* NdCN2F [#63]: PBEsol crystal density 5.483 g cm⁻³, mean NN distance 1.689 Å, unit-cell parameter a 3.651 Å, b-axis lattice constant 8.911 Å, lattice parameter c 7.568 Å, average distance from the Nd site to its 9 nearest neighbors 2.554 Å
* CaCuAs [#129]: SCAN (remark: doubtful: it includes the strain energy of another functional's geometry) formation energy per atom -0.8 eV/atom
* andalusite (Al2SiO5): r2SCAN atomic volume 11 Å³/atom; vs measured: volume 10.70 Å³/atom (298 K, diffraction)
* SrGeZnSb2 [#36]: r2SCAN electronic density of states near the Fermi level (within about 0.2 eV) 0.079 states/eV per atom
* Cs2SeI6 [#225]: r2SCAN+D3(BJ)-ATM atomic volume 43 Å³/atom
* C3H5Br5NNb [#33], same cell size and shape as C3H5Cl5NNb: TASK theoretical E_gap 2.2 eV
* TaW4MoAs6 [#156], -0.8% [0001] uniaxial strain: r2SCAN electronic density of states near the Fermi level (within about 0.4 eV) 0.935 states/eV per atom, E_strain 0.581 meV/atom, uniaxial stress σ (positive in tension) -1.738 GPa
* Ca2SnPbAsP [#99]: PBEsol atomic volume 27 Å³/atom
* Al2NP [#160], (10-10) in-plane biaxial strain of +1.6%, no out-of-plane cell relaxation: LDA theoretical E_gap 0.0 eV
* Cd2TeSO8 [#115]: PBEsol CBM effective mass 0.46 m₀
* LaYMn4Si4 [#65]: HSE06 theoretical E_gap 0.0 eV
* NbMoIr6 [P-6m2]: LDA electronic density of states near the Fermi level (within about 0.2 eV) 0.497 states/eV per atom
* ordered Zr0.25Ti0.75S2 [#166]: r2SCAN0 theoretical min. direct gap 1.632 eV
* K4HF3 [Pm-3m]: PBEsol directional harmonic mean hole mass ⟨1/mh*⟩⁻¹ 1.204 m₀, Voigt–Reuss–Hill shear modulus 16.45 GPa, E_VRH 41.32 GPa, stiffness matrix element C11 59.93 GPa, stiffness matrix element C12 12.36 GPa
* CoNiGe2Si2 [#160], at p = 7.5 GPa: WC electronic density of states near the Fermi level (within about 0.2 eV) 0.193 states/eV per atom
* Hf2RuAl3 [#194], +3.6% [11-20] uniaxial strain, lateral dimensions fixed: HSEsol electronic density of states near the Fermi level (within about 0.4 eV) 0.534 states/eV per atom, E_strain 15.81 meV/atom, uniaxial stress σ (positive in tension) 8.402 GPa
* PdPt3Ge8 [#221]: SevenNet-l3i5 (machine-learned potential) frequency of the lowest Γ-point optical mode (negative values denote imaginary frequencies) 57.99 cm-1
* ε-TeI4, +1.5% [001] uniaxial strain: rev-vdW-DF2 atomic volume 42 Å³/atom
* V4O9 [Pnma], +0.5% uniaxial strain along [010]: HISS magnetic moment 0.2 μ_B/atom
* Ga5NPAs3 [#44]: TASK CBM effective mass 0.10 m₀
* Sr2ScIn3O8 [#166], same cell size and shape as Sr2In3GaO8: evGW0@r2SCAN theoretical E_gap 4.0 eV
* Sc5C [#166]: MACE-MPA-0 (machine-learned potential) atomic volume 21 Å³/atom
* Bi4Sb2Se9 [Cm]: r2SCAN+D3(BJ) formation energy per atom -0.4 eV/atom
* Ag2NiAu9 [#12]: HISS theoretical E_gap 0.0 eV
* Mo3Si4C7 [#160], at p = 2.5 GPa: PBEsol atomic volume 11 Å³/atom
* Cs2H2SSe [#2], ordering with P-1 symmetry, 100% of pairs unlike: PET-OMAD-S (machine-learned potential) compression modulus 11 GPa
* KMn2S2 [#139]: PBEsol+DMFT largest paramagnetic-state d-shell local moment at long times 3.320 μ_B, max. instantaneous d moment 3.525 μ_B
* CBr3F3Ge [#12]: HSEsol CBM effective mass 1.80 m₀
* Co5Pd [#164]: PBEsol formation energy per atom 0.1 eV/atom
* AsSBr [#2]: LDA (remark: doubtful: it includes the strain energy of another functional's geometry) formation energy per atom -0.5 eV/atom
* SrHfTeO6 [#149]: PBE0 theoretical min. direct gap 5.576 eV
* Zr6NiGa2 [#189]: r2SCAN atomic volume 20 Å³/atom